crystal, symmetry, system, theory, atomic volume [A^3/atom], measured
lanthanum orthotantalate (LaTaO₄), "P2/c, No. 13", -, DFT (PBEsol), 13.5, LaTaO4 (Cmc21): volume = 13.72 Å³/atom (diffraction)
ordered In₀.₅Al₀.₅N, "R3m, No. 160", pressure: 1.5 GPa, revPBE, 13.3, -
arsenic dioxide (AsO₂), "P4₂/mnm, No. 136", -, MACE-MPA-0 (machine-learned potential), 11.3, AsO2 (Pnma): volume = 13.63 Å³/atom (diffraction)
CuPt, P4/mmm, at 1.5 GPa, vdW-DF2, 15.2, -